Simulation summary

1. Cs3H2F in P-3m1, no. 164, neutral point defect V_F, 24-atom supercell: DD-RSH-CAM theoretical widest DOS gap near the Fermi level E_F 2.898 eV, theoretical energy of the lowest unoccupied state relative to the highest occupied state 1.944 eV, cell spin magnetic moment 1 Bohr magnetons, largest local spin magnetic moment μ_spin 0.022 Bohr magnetons
2. ceria (CeO2) in Fm-3m, neutral Zn interstitial, 24-atom cell: PBE0 (remark: doubtful: the moment doesn't fit the electron count, so bands are partly filled on this k-mesh) theoretical widest DOS gap near the Fermi level E_F 2.678 eV, theoretical energy of the lowest unoccupied state relative to the highest occupied state 0.000 eV, cell spin magnetic moment 1.75 Bohr magnetons, largest local spin magnetic moment μ_spin 0.272 Bohr magnetons [measured: undoped CeO2 (fluorite, Fm-3m): band gap = 3.2 eV (single crystal, UV-visible absorption)]
3. rubidium cadmium chloride (Rb4CdCl6) in R-3c, potassium substituting for rubidium (8-fold site), 1/16 substitution: MN15 theoretical widest DOS gap near the Fermi level E_F 6.484 eV, theoretical energy of the lowest unoccupied state relative to the highest occupied state 6.484 eV
4. alpha′-Ga2S3 in Cc, no. 9: SCAN0 theoretical widest DOS gap near the Fermi level E_F 3.898 eV, theoretical energy of the lowest unoccupied state relative to the highest occupied state 3.898 eV [measured: band gap = 2.8 eV]
5. Hg3Cd5Se2Te6 in Pmm2, no. 25: HSE12 theoretical widest DOS gap near the Fermi level E_F 0.927 eV, theoretical energy of the lowest unoccupied state relative to the highest occupied state 0.927 eV
6. MnS in Cmc21, N substituting for S, 1 in 16: DD-r2SCANH theoretical widest DOS gap near the Fermi level E_F 0.682 eV, theoretical energy of the lowest unoccupied state relative to the highest occupied state 0.474 eV, cell spin magnetic moment 1 Bohr magnetons, largest local spin magnetic moment μ_spin 4.004 Bohr magnetons
7. ZnMgSSe in Pm, no. 6, point defect Ga_Zn (next to 1 S and 3 Se), 12.5% Ga doping: revM06 theoretical widest DOS gap near the Fermi level E_F 2.394 eV, theoretical energy of the lowest unoccupied state relative to the highest occupied state 1.430 eV, cell spin magnetic moment 0.999 Bohr magnetons, largest local spin magnetic moment μ_spin 0.292 Bohr magnetons
8. Zn2Hg3MgTe6 in P3m1, no. 156: HSE06 theoretical widest DOS gap near the Fermi level E_F 0.599 eV, theoretical energy of the lowest unoccupied state relative to the highest occupied state 0.599 eV